Computed values

* Mn2MoSi [#12]: DFT-PBEsol volume 11.7 Å3/atom
* Ba2O8SrV2 [#166]: DFT-PBEsol volume 15.2 Å3/atom
* BaPRuZn [#129]: DFT-PBEsol volume 23.1 Å3/atom
* NbNi6V [#187]: mBEEF volume 11.4 Å3/atom
* AgAl3Cu3 [#160]: PET-MAD-S 1.6 (machine-learned potential) volume 14.2 Å3/atom
* Bi3Cs3Sn [#1]: DFT-PBEsol (remark: doubtful: it relaxed to a cell whose proportions differ from the given one's by over 8%) volume 46.2 Å3/atom
* CdCu2S4Si [#121]: r2SCAN+SOC volume 19.1 Å3/atom; vs lab value: CdCu2S4Si (Pmn21): volume = 19.24 Å³/atom (diffraction)
* CCo6Zn2 [#123]: DFT-PBEsol volume 10.4 Å3/atom